DFT results

Compound & Space group & Case & Theory & Remark & Result & lab value \\
\hline
Nb5Mo3 & Cmmm & - & DFT (r2SCAN) & - & electron-phonon mass enhancement parameter λ 0.521; electronic mean free path ℓ at room temperature 7.871 nm & - \\
cubic AlCoMn$_2$ & F$\bar{4}$3m & +3% biaxial strain in the (110) plane & WC & - & net magnetic moment μ 1.85 μ_B/atom & unstrained AlCoMn2 (F-43m): saturation moment per atom 0.5 μB (polycrystal, 5 K, SQUID magnetometry) \\
CrNb & Pm-3m & - & DFT (r2SCAN) & - & electronic density of states near the Fermi level (within about 0.2 eV) 0.862 states/eV per atom; ⟨v$_F$⟩ 5.429 10⁵ m/s & - \\
CsTlBr2 & R-3m & - & RPA@r2SCAN & - & formation energy from the elements -1.57 eV/atom & - \\
monoclinic Ga$_2$O$_3$ScZr$_6$ & C2/m & - & DFT (r2SCAN) & - & crystal density 6.459 g/cm³; mean nearest-neighbour distance 2.412 angstrom; a 5.500 angstrom; cell parameter along the b axis 9.853 angstrom; lattice constant c 7.756 angstrom; cell angle beta (conventional cell) 107.5 ° & - \\
hexagonal Al$_5$C$_3$N & P6$_3$mc & -2% biaxial strain in the (0001) plane & DFT (r2SCAN) & - & calculated direct gap E$_g$,dir 1.941 eV & - \\
rhombohedral GeSb$_2$Te$_4$ & R3m & - & vdW-DF3-opt2 & without LO-TO splitting & highest optical phonon frequency at Γ 177 1/cm & GeSb2Te4 (alloy, R-3m): highest zone-centre phonon 172.5 cm⁻¹ (film, Raman scattering at 633 nm) \\
tetragonal BrClO$_2$Y$_2$ & P4mm & - & DFT (PBEsol) & - & average volume per atom 18.2 Å³ per atom & - \\
Rb2CP2 & C2/m & - & PET-OMat-S (machine-learned potential) & - & formation energy from the elements -0.18 eV/atom & - \\
trigonal Au$_2$SrZn$_2$Zr & P$\bar{3}$m1 & - & DFT (PBEsol) & - & electron-phonon resistivity at 300 K 32.7 uOhm cm & - \\
monoclinic Al$_5$As$_3$P$_2$ & C2 & - & PET-MAD-S 1.6 (machine-learned potential) & - & average volume per atom 21.9 Å³ per atom & - \\
rhombohedral InLaTe$_2$ & R3m & - & SCAN0 & - & calculated direct gap E$_g$,dir 2.847 eV & - \\
CaIn2O4 & Fd-3m & -2.4% biaxial strain in the (001) plane & DFT (PBEsol) & - & lowest ω$_{opt}$(Γ) (< 0 if imaginary) 85.22 1/cm & - \\
Ti4AuInN2 & P-6m2 & - & DFT (PBEsol) & - & electron-phonon resistivity at 300 K 43.9 uOhm cm & - \\
trigonal C$_2$Si$_2$V$_3$W & P3m1 & on the lattice of V3WAl2C2 & hybrid DFT (HSE06) & - & electronic density of states near the Fermi level (within about 0.2 eV) 0.622 states/eV per atom & - \\
monoclinic AgScSe$_3$Zn & Cm & - & DFT (PBEsol) & - & Θ$_D$ (elastic) 144.1 K & - \\
B2 CoFe & Pm$\bar{3}$m & -2.4% biaxial strain in the (110) plane & MACE-MPA-0 (machine-learned potential) & - & lowest ω$_{opt}$(Γ) (< 0 if imaginary) 216.4 1/cm & - \\
Sn4Pb2SiC & I-4 & - & SevenNet-l3i5 (machine-learned potential) & - & K$_0$ 42 GPa & - \\
monoclinic O$_4$ScY & Cm & at 9 GPa & PET-OMAD-S (machine-learned potential) & - & average volume per atom 11.0 Å³ per atom & - \\
monoclinic AlGa$_2$LaSb$_4$ & C2/m & on the lattice of InGa2AlSb4 & DFT (r2SCAN) & - & electronic density of states near the Fermi level (within about 0.2 eV) 0.419 states/eV per atom & - \\
monoclinic MnNi$_{10}$Pd & C2/m & - & DFT (r2SCAN) & - & formation energy from the elements -0.05 eV/atom & - \\
orthorhombic CaO$_2$ & Immm & at 2.5 GPa & HSE06+BSE & - & binding energy of the lowest zero-momentum exciton 2.055 eV & - \\
monoclinic MgMn$_3$STe$_3$ & C2 & - & DFT (r2SCAN) & - & average volume per atom 29.0 Å³ per atom & - \\
hexagonal CuPdTa & P$\bar{6}$m2 & - & DFT (r2SCAN) & - & in-plane ρ$_0$ × λ (⊥ c) 9.175 10⁻¹⁶ Ω m²; ρ$_0$ × λ (∥ c) 6.631 10⁻¹⁶ Ω m² & - \\
B4N2PAs & R3m & - & DFT (PBEsol) & - & electronic density of states near the Fermi level (within about 0.2 eV) 0.048 states/eV per atom; G$_H$ 134.4 GPa; Hill Young's modulus E$_H$ 331.1 GPa; single-crystal elastic constant C11 337.7 GPa; single-crystal elastic constant C12 128.6 GPa; single-crystal elastic constant C13 97.21 GPa & - \\
hexagonal AgGaSc & P$\bar{6}$m2 & +1.5% uniaxial strain along [1-100] & mBEEF & - & average volume per atom 18.9 Å³ per atom & - \\
rhombohedral Ge$_3$S$_2$Se$_3$Sn$_2$ & R3m & at 0.5 GPa & DFT (r2SCAN) & - & lowest ω$_{opt}$(Γ) (< 0 if imaginary) 35.33 1/cm & - \\
rhombohedral CaO$_3$V & R$\bar{3}$c & - & hybrid DFT (HSE06) & doubtful: it includes the strain energy of another functional's geometry & formation energy from the elements -2.76 eV/atom & - \\
tetragonal Br$_2$CsF$_2$Rb & I4mm & at 3 GPa & DFT (r2SCAN) & without LO-TO splitting & highest optical phonon frequency at Γ 304 1/cm & - \\
Cd2Zn2S3Se & Cmm2 & - & BEEF-vdW & without LO-TO splitting & highest optical phonon frequency at Γ 275 1/cm & - \\
monoclinic Cd$_3$MgSSeTe$_2$ & Pm & - & evGW@r2SCAN & - & calculated band gap 1.63 eV & - \\
ScLaCuGa & F-43m & - & PET-MAD-S 1.6 (machine-learned potential) & - & average volume per atom 21.9 Å³ per atom & - \\